Simulation summary

orthorhombic molybdic oxide, +1.6% biaxial strain in the (100) plane by DSH -> computed smallest valence-to-conduction band gap at the same k-point 5.112 eV [experiment: MoO3 (orthorhombic alpha-MoO3, Pnma): smallest direct gap = 3.2 eV (nanostructure, diffuse reflectance spectroscopy)]
cuprous nitride (Pm-3m), -1.6% biaxial strain in the (110) plane by r2SCAN meta-GGA (remark: doubtful: the gap is so narrow that the bands may be crossed or inverted) -> computed smallest valence-to-conduction band gap at the same k-point 0.559 eV [experiment: Cu3N (Pm-3m): smallest direct gap = 1.79 eV (direct Tauc gap, N-rich film sputtered in pure N2 at 3.5 Pa, surface oxidised, transmission)]
AlSr$_3$O$_4$F (I4/mcm) by HSE06 hybrid DFT -> computed smallest valence-to-conduction band gap at the same k-point 6.280 eV
RbAuTeSe2 (C2/c), on the lattice of CsAuTeSe2 by PBEsol+D3 -> computed smallest valence-to-conduction band gap at the same k-point 0.637 eV
ordered Y$_2$Se$_{0.5}$Te$_{2.5}$ (C2/m), +2.4% biaxial strain in the (010) plane by HSE06 hybrid DFT -> computed smallest valence-to-conduction band gap at the same k-point 0.434 eV, ΔE vs. the undeformed cell 8.131 meV per atom, average in-plane stress (tensile positive) 1.536 GPa
ZrLa$_2$MgO$_6$ (R-3), +1% biaxial strain in the (0001) plane by M06-HF -> computed smallest valence-to-conduction band gap at the same k-point 13.12 eV, median photon energy hν for optical transitions 17.84 eV
Sn$_4$CdSe$_5$ (I4/m), at 4.5 GPa by LAK -> computed smallest valence-to-conduction band gap at the same k-point 0.670 eV
HfSn3O8 (Cmmm) by PBE0@PBE -> computed smallest valence-to-conduction band gap at the same k-point 4.397 eV
In$_2$CS (I-42d), +4.5% uniaxial strain along [110] by GLLB-SC -> computed smallest valence-to-conduction band gap at the same k-point 1.107 eV
SnAl$_2$MgO$_6$ (P-3m1), at 3 GPa by r2SCANh -> computed smallest valence-to-conduction band gap at the same k-point 1.571 eV, median photon energy hν for optical transitions 12.22 eV
AlCd$_2$AgSe$_4$ (I-42m) by TPSSh -> computed smallest valence-to-conduction band gap at the same k-point 1.607 eV
MgGeO3 (Pbca), -2.25% biaxial strain in the (001) plane by HSE06 hybrid DFT -> computed smallest valence-to-conduction band gap at the same k-point 5.151 eV, directional harmonic mean hole mass ⟨1/m$_h$*⟩⁻¹ 6.537 m_e, ΔE vs. the undeformed cell 8.186 meV per atom, average in-plane stress (tensile positive) -5.254 GPa [experiment: unstrained MgGeO3 (Pbca): optical gap = 5.68 eV (polycrystal, 295 K, diffuse reflectance)]